Simulation summary

| Crystal | Symmetry | Functional | Bulk modulus B_0 [GPa] | experimental value |
|---|---|---|---|---|
| In4Te7Se3 | P2/m | r²SCAN+rVV10 | 20 | - |
| GeSe | R-3m | r²SCAN+D4 | 30 | GeSe (Pnma): bulk modulus = 37.9 GPa |
| Ba8Al16O31 | P1 | DFT (r2SCAN) | 91 | - |
| HfTiSn2O6 | R3m | DFT (r2SCAN) | 126 | - |